Computed values

[GGA-PBEsol] CoRh2In (Fm-3m, #225): magnetization M = 0.75 μB/atom
[LAK] Sr2FeTaO6 (Fm-3m, #225) (remark: not the ground state): magnetization M = 0.50 μB/atom
[r²SCAN+rVV10] Sc3FeO (Pm-3m, #221), (111) in-plane biaxial strain of -0.5%: magnetization M = 0.23 μB/atom
[LDA] TiCo2In (Fm-3m): magnetization M = 0.21 μB/atom
[LDA] MnSi2 (P6422): magnetization M = 0.31 μB/atom
[r²SCAN] CrGe4 (Im-3m, #229): magnetization M = 0.46 μB/atom
[GGA-PBEsol] Ta2Mn2Ir3Rh (Fmmm, #69): magnetization M = 0.48 μB/atom
[v2-sregTM] cubic perovskite BaFeO3: magnetization M = 0.73 μB/atom [measured: saturation moment per atom 0.7 μB (cubic perovskite, powder, in a saturating field, magnetisation)]
[HSE] CoGaGe (P4/nmm, #129): magnetization M = 0.28 μB/atom
[PBEsol+SOC] L12 MnPt3 (Pm-3m, #221), (111) in-plane biaxial strain of +1%: magnetization M = 1.05 μB/atom [measured: unstrained MnPt3 (Cu3Au type, Pm-3m): saturation moment per atom 1.03 μB (77 K)]
[vdW-DF-cx] Sn2MoSiO6 (R3, #146): magnetization M = 0.20 μB/atom
[WC] L12 FePt3 (Pm-3m), -1.6% biaxial strain in the (001) plane (remark: not the ground state): magnetization M = 1.06 μB/atom [measured: unstrained Fe0.25Pt0.75 (alloy, Fm-3m): saturation moment per atom 0.94 μB (4.2 K, magnetization)]